Simulation summary

With r2SCAN+rVV10, we obtain for 2H-SiC a calculated density of 3.23 g/cm^3, an energy above the convex hull of competing phases of -319 meV/atom and an energy of cohesion of 6.58 eV atom⁻¹. Experiment gives it a density of 3.2 g/cm³ (2H wurtzite, single crystal, X-ray density, X-ray diffraction). Experiment gives SiC (phase not stated) a cohesive energy of 6.15 eV per atom.
With DFT-r2SCAN, we obtain for dolomite CaMg(CO3)2 a calculated density of 2.88 g/cm^3, an energy above the convex hull of competing phases of -6 meV/atom and an energy of cohesion of 5.93 eV atom⁻¹. In experiments on it, the density is 2.86 g/cm³.
Calculations on CsMnCrBr6 [F-43m] with r2SCAN+U+rVV10 yield an E_f of -1.19 eV atom⁻¹.
With DFT-HSE06, we obtain for ordered W0.5Mo0.5Te1.5Se0.5 [Pm] a calculated bandgap energy of 1.09 eV.
Calculations on Ca3Au [Pnma] with DFT-r2SCAN yield a volume per atom of 32.9 Å^3/atom. Experiment gives it a volume of 33.03 Å³/atom (diffraction).
Calculations on ZnBe(SeCN)4 [I-4] with DD-RSH-CAM with spin-orbit coupling yield a calculated minimum direct energy gap less the fundamental gap with the dielectric-dependent range-separated hybrid DD-RSH-CAM of 0.36 eV.
With DFT-HSE06, we obtain for BaTiWO6 [P312] a calculated bandgap energy of 4.59 eV.
Calculations on KPd3Bi4 [P-3m1] with r2SCAN+rVV10 yield a volume per atom of 26.6 Å^3/atom.